PET-OMat-S (machine-learned potential) run on Co1 Pt1 Ru1 Si6 in No. 107 (remark: without LO-TO splitting) finished: top optical phonon = 360 cm-1
r2SCAN run on Mo2 N3 W1 in No. 36, at 2.5 GPa finished: density of states within about 0.4 eV of the Fermi level = 0.444 states/eV per atom
PET-OMAD-S (machine-learned potential) run on ordered Hf0.5Zr0.25Ti0.25N in No. 8 finished: lowest optical phonon at the zone centre (negative if imaginary) = 128.9 cm⁻¹
PET-OMAD-S (machine-learned potential) run on TaMo3 in R-3m finished: energy of formation = -0.08 eV/atom
PBE run on Na2H4NiSe2O10 in P-1, +2% biaxial strain in the (100) plane finished: lattice constant a = 5.538 Å, lattice constant b = 6.128 Å, lattice constant c = 7.472 Å, density = 3.251 g/cm³, mean distance to the nearest neighbour = 1.560 Å, shortest distance from Se to its first shell of neighbours = 1.653 Å; vs experiment: Na2H4NiSe2O10 (P-1): a = 5.912, b = 7.182, c = 5.511 Å (structure determination, on the paper's own axes)
PBEsol run on In1 Te2 in No. 164, +1% biaxial strain in the (001) plane finished: calculated band gap = 0.00 eV
PET-OMat-S (machine-learned potential) run on beta-tridymite SiO2 in P63/mmc, +1.5% shear strain between [1-100] and [11-20] finished: energy relative to the unstrained cell = 0.619 meV/atom, shear stress = 0.761 GPa
HSE06@PBE run on Ga1 N1, -1% uniaxial strain along [0001] finished: calculated band gap = 3.25 eV; vs experiment: unstrained Ga1 N1 (P63mc): band gap = 3.4 eV (bulk)
PBEsol run on CuZr in Cm, -1.5% biaxial strain in the (010) plane finished: density of states within about 0.2 eV of the Fermi level = 0.988 states/eV per atom, energy relative to the unstrained cell = 4.541 meV/atom, mean in-plane stress, positive in tension = -2.960 GPa
LDA run on V2GaO4 in Fd-3m finished: density of states within about 0.4 eV of the Fermi level = 0.659 states/eV per atom
r2SCAN run on Au2 La1 Mn1 in No. 123 finished: density of states within about 0.2 eV of the Fermi level = 0.560 states/eV per atom, mean Fermi velocity = 5.096 10⁵ m/s, spin polarisation near the Fermi level = -16.74 %, largest spin moment on one atom = 4.157 μB
PBE+D3(BJ) run on HfSSe in R3m finished: hole mass (harmonic mean over directions) = 0.332 m_e
PBE run on Nb1 O5 W1 in No. 107, at 4 GPa finished: lattice constant a = 5.256 Å, lattice constant c = 9.173 Å, density = 4.676 g/cm³, mean distance to the nearest neighbour = 1.865 Å, shortest distance from Nb to its first shell of neighbours = 1.894 Å, longest distance from Nb to its first shell of neighbours = 1.937 Å
SevenNet-0 (machine-learned potential) run on ordered Zr0.5Ti0.5N in No. 166, -2.4% biaxial strain in the (0001) plane finished: volume = 10.7 Å³/atom
PET-OMat-S (machine-learned potential) run on LuGa3 in Pm-3m, +1.5% uniaxial strain along [111] finished: volume = 19.0 Å³/atom; vs experiment: unstrained LuGa3 (Pm-3m): volume = 18.11 Å³/atom (diffraction)
PET-OMat-S (machine-learned potential) run on ordered Sr0.5Ca0.5MnBi2 in No. 99, -1.2% uniaxial strain along [100] (remark: not the ground state) finished: energy relative to the unstrained cell = 0.670 meV/atom, uniaxial stress, positive in tension = -0.601 GPa
GW (G0W0@PBEsol) run on rock-salt BaSe in Fm-3m finished: calculated band gap = 3.22 eV; vs experiment: band gap = 3.7 eV
MACE-MPA-0+D3(BJ) (machine-learned potential) run on Ta2Mo2O11 in R-3m, at 2 GPa finished: volume = 15.9 Å³/atom
PET-OMat-S (machine-learned potential) run on Au2 Br2 Cl1 Cu1 in No. 156 finished: volume = 21.7 Å³/atom
PBEsol run on Al7 Co1 in No. 47, +1.5% biaxial strain in the (001) plane, other dimensions held finished: mean distance to the nearest neighbour = 2.642 Å, shortest distance from Al to its first shell of neighbours = 2.473 Å, longest distance from Al to its first shell of neighbours = 2.965 Å
LDA run on BaSb2 in P21/m, -1.5% biaxial strain in the (001) plane finished: density of states within about 0.2 eV of the Fermi level = 0.217 states/eV per atom, energy relative to the unstrained cell = 3.071 meV/atom, mean in-plane stress, positive in tension = -0.925 GPa
PBEsol run on Re2 S3 Se3 W1, free-standing 2D crystal, -2% biaxial strain in its plane finished: energy relative to the unstrained cell = 10.41 meV/atom, mean in-plane stress, positive in tension = -2.808 N/m
PBE run on Ruddlesden–Popper Sr3V2O7 in No. 139 finished: density of states within about 0.4 eV of the Fermi level = 0.307 states/eV per atom
PBE run on ordered TiTa0.5Nb0.5N2 in No. 10, at 4 GPa finished: density of states within about 0.2 eV of the Fermi level = 0.433 states/eV per atom
r2SCAN run on Ni6 Pd1 Pt1 in No. 25 finished: net moment = 0.68 μB/atom
SevenNet-0 (machine-learned potential) run on Fe1 Mn1 S1 Se1, free-standing 2D crystal, -1.2% uniaxial strain in its plane, at right angles to a shortest lattice vector finished: energy relative to the unstrained cell = 0.409 meV/atom, uniaxial stress, positive in tension = -0.382 N/m
SevenNet-l3i5 (machine-learned potential) run on Na2Ca6BiSbO12 in R-3 finished: volume = 13.9 Å³/atom
PBE+D3 run on Cd2PI in R3m, -0.5% biaxial strain in the (0001) plane finished: volume = 31.2 Å³/atom
GW (G0W0@PBE) run on ordered In0.5Al0.5NO4 in No. 5 finished: calculated smallest direct gap = 5.716 eV
PET-OMat-S (machine-learned potential) run on Mo1 Nb1 S4, free-standing 2D crystal finished: mean in-plane Young's modulus of the sheet = 83.06 N/m
PBE run on ordered BaHg0.5Zn0.5O2 in No. 3, +4.5% biaxial strain in the (100) plane finished: volume = 19.9 Å³/atom
PET-OMat-S (machine-learned potential) run on monoclinic Cu2SnS3, -1% biaxial strain in the (001) plane finished: volume = 20.2 Å³/atom; vs experiment: unstrained Cu2SnS3 (Cc): volume = 20.11 Å³/atom (diffraction)